Computed values

Crystal	Space group	System	Functional	Remark	V/N [Å^3/atom]	measured
BaBi2S4	R-3m	-	rVV10	-	28.5	-
Ga₂Se₂Te	I4₁md	+4.5% biaxial strain in the (100) plane	BLYP	-	35.9	unstrained Ga2Se2Te (I41md): volume 28.26 Å³/atom (diffraction)
SrGa₂O₄ (strontium gallate)	P2₁	-	HSE06	-	14.6	SrGa2O4 (P21/c): volume 14.42 Å³/atom (diffraction)
Sn₃TiS₃Se₅	P3m1	-	r2SCAN+rVV10	-	24.2	-
SrAgO2	P4/mmm	-	r2SCAN	-	14.8	-
FrAt	Pm-3m	-	HSE06	-	55.5	-
aluminum indium tungsten oxide (AlInWO₆)	P312	+2% biaxial strain in the (10-10) plane	r2SCAN	-	10.8	-
Ga2SSe2	Imm2	-1% biaxial strain in the (001) plane	PBEsol	-	23.2	-
Hg₃CdS₃Te	Pmn2₁	-	HSE06	-	28.0	-
strontium indium oxide (Sr₃InO)	Pm3̄m	-2% biaxial strain in the (001) plane	HSE06	-	28.0	-
Er2BiTe	R-3m	-	SevenNet-l3i5 (machine-learned potential)	-	29.9	-
Ru2CuAl3	P4/mmm	-	r2SCAN	-	13.2	-
intermetallic Ti₄Ga₃	P6/mmm	-	SevenNet-0 (machine-learned potential)	-	16.5	-
B2 PdCu	Pm-3m	-	SCAN+rVV10	-	12.9	volume 13.34 Å³/atom (diffraction)
Mg2Si	Fm-3m	-1% uniaxial strain along [111]	PBEsol	-	20.9	unstrained Mg2Si (Fm-3m): volume 21.22 Å³/atom (diffraction)
lithium nickel bromide (LiNiBr₄)	I4̄	-	r2SCAN0	not the ground state	31.0	-
Cd₂SeTe	P4̄m2	-0.75% uniaxial strain along [001]	CHGNet 0.3.0 (machine-learned potential)	-	33.0	-
intermetallic WRu₅Al₄	P4/mmm	-	PET-OMat-S (machine-learned potential)	-	13.9	-
MnPt (platinum manganese)	P4/mmm	-	HSE12	-	15.3	volume 14.66 Å³/atom (diffraction)
NaYO₂ (sodium yttrium oxide)	P6₃/mmc	-	PET-OMat-S (machine-learned potential)	-	14.4	NaYO2 (C2/c): volume 13.62 Å³/atom (diffraction)
Al₃InP₂Sb₂	Cm	-	PET-OMat-S (machine-learned potential)	-	26.4	-
NbAs (niobium arsenide)	I4₁md	+1.2% biaxial strain in the (100) plane	PBEsol	-	17.4	unstrained NbAs (I41md): volume 17.39 Å³/atom (diffraction)
CaMg5Ge2O2	Imm2	-	SG4	-	15.8	-
Hg5S2Se2Te	R3m	-	AM05	-	28.9	-
CaYCu2Ge2	P-3m1	-	PBEsol	-	19.0	-
In₄AsSb₃	Pmm2	-1% biaxial strain in the (001) plane	PBEsol	-	32.7	-
intermetallic TaPt₅	Cmmm	at 2 GPa	PBEsol	-	15.2	-
Li₃HF₂	P3̄m1	-	MS0	-	7.8	-
intermetallic ZrCuNi₃Ga	R3m	-	r2SCAN+rVV10	-	12.8	-
GeBi₂S₄	R3̄m	-	LDA	-	22.8	-
LiCu2BiS4	I-42m	-	r2SCAN+SOC	-	20.9	-
Zn₄BeSe₄Te	Cm	-	HSE06	-	22.9	-